Calculations on ordered Ge$_{1.5}$Si$_{1.5}$N$_{4}$ (P-6) (+2% biaxial strain in the (0001) plane) with PBEsol yield a volume of 11.7 Å³/atom.
Calculations on chalcopyrite magnesium silicon phosphide (I-42d) (-0.8% uniaxial strain along [001]) with PBEsol (remark: without LO-TO splitting) yield a highest zone-center phonon frequency of 482 cm-1.
Calculations on costibite (cobalt antimony sulfide) (-3% biaxial strain in the (100) plane) with PBEsol (remark: doubtful) yield a density of states within about 0.2 eV of the Fermi level of 0.090 states/eV per atom.
When TiSb (P63/mmc) is measured, the volume is 22.91 Å³/atom (diffraction). Calculations on NiAs-type titanium monoantimonide (started as P63/mmc) with r²SCAN yield a volume of 22.0 Å³/atom.